DFT results

| Formula | Space group | Case | Method | Remark | Result | measured |
|---|---|---|---|---|---|---|
| Cr2 Ge1 Si1 Y1 | I4mm, tetragonal | - | HSE12s | not the ground state | magnetic moment 1.43 Bohr magnetons per atom | - |
| Se1 Ti1 | P-6m2, hexagonal | - | r2SCAN meta-GGA | without LO-TO splitting | maximum zone-center phonon frequency (no LO-TO splitting) 285 cm^-1 | - |
| Hg1 S3 Zn2 | R3m, rhombohedral | - | AM05+U | - | calculated bandgap 0.90 eV | - |
| Au1 Cs3 I2 | I4/mmm, tetragonal | - | mBEEF | - | mean atomic volume 58.4 Å3/atom | - |
| L12 NiPt3 | Pm-3m | - | HSE06 hybrid DFT | doubtful: the run may have ended in a false, metastable or unconverged electronic or spin state | lowest zone-center optical phonon frequency (negative if imaginary) 116.7 cm^-1 | - |
| As1 Cu2 Si1 Sr1 | I4mm, tetragonal | constrained to the SrPd2SiAs lattice | DFT (PBEsol) | - | phonon-limited in-plane resistivity ρ_ab at room temperature 24.96 μΩ·cm; phonon-limited resistivity along the c axis at room temperature 24.02 μΩ·cm; EPC constant λ 0.414; mean free path of electrons at room temperature 8.106 nm | - |
| Au2 Mg1 O4 | I41/a, tetragonal | - | optPBE-vdW | - | E_form -1.04 eV/atom | - |
| B1 Li1 Mg1 O3 | P-1, triclinic | - | r2SCAN meta-GGA | - | direction-averaged hole mass m_h (harmonic mean) 2.408 m₀ | - |
| Li1 O1 | P-6m2, hexagonal | - | HSE06 hybrid DFT | - | calculated minimum direct band gap 4.547 eV | Li1 O1 (P63/mmc): optical gap 3.0 eV (powder, 295 K, UV/Vis diffuse reflectance) |
| Al1 Br6 Rh1 | C2, monoclinic | - | HSE06+D3 | - | avg. NN distance at the Br site (2 neighbors) 2.482 angstrom | - |
| Pb2TiS3Se3 | P3m1 | - | r2SCAN+D3(BJ) | without LO-TO splitting | maximum zone-center phonon frequency (no LO-TO splitting) 293 cm^-1 | - |
| In3Ga2AsSb4 | Imm2 | - | SCAN+rVV10 | doubtful: it includes the strain energy of another functional's geometry | E_form -0.15 eV/atom | - |
| Ca1 Cu1 F6 | R-3, rhombohedral | under biaxial strain of +1.6% in the (0001) plane | r2SCAN meta-GGA | - | mean atomic volume 13.2 Å3/atom | - |
| Al3 As2 Ga3 P4 | P3m1, trigonal | - | PET-OMAD-S (machine-learned potential) | without LO-TO splitting | maximum zone-center phonon frequency (no LO-TO splitting) 446 cm^-1 | - |
| Hf1 O4 Sn1 | P21/c, monoclinic | - | PET-OMAD-S (machine-learned potential) | without LO-TO splitting | maximum zone-center phonon frequency (no LO-TO splitting) 752 cm^-1 | - |
| Ag3 In1 Sr2 | Cm, monoclinic | at 3 gigapascals | r2SCAN meta-GGA | - | lowest zone-center optical phonon frequency (negative if imaginary) 64.36 cm^-1 | - |
| F6 Na3 Zn1 | R3, rhombohedral | - | r2SCAN meta-GGA | - | mean atomic volume 12.7 Å3/atom | - |
| Ga1 N3 Sc2 | C2/m, monoclinic | constrained to the Sc2InN3 lattice | HSE06 hybrid DFT | - | calculated bandgap 1.75 eV | - |
| Cd1 Mg4 O5 | I4/m, tetragonal | constrained to the Mg4ZnO5 lattice | DFT (PBEsol) | - | calculated bandgap 2.71 eV | - |
| Ag1 Au2 I1 Se3 Te1 | Cm, monoclinic | +3% [001] uniaxial strain | HSE06 hybrid DFT | - | calculated bandgap 1.47 eV | - |
| Hg1 S2 Zn1 | Pmn21, orthorhombic | under biaxial strain of +1.5% in the (001) plane | M06-2X | - | calculated minimum direct band gap 3.913 eV | - |
| Ba2 Mg1 S3 | Immm, orthorhombic | - | r2SCAN meta-GGA | without LO-TO splitting | maximum zone-center phonon frequency (no LO-TO splitting) 259 cm^-1 | - |
| Hf2 Pt1 Se6 | P-3m1, trigonal | - | DFT-LDA | doubtful: it includes the strain energy of another functional's geometry | E_form -1.01 eV/atom | - |
| BaPt2Cu3 | P6/mmm | - | HSE06 hybrid DFT | - | average DOS within approximately ±0.2 eV of the Fermi level 0.237 states/eV per atom | - |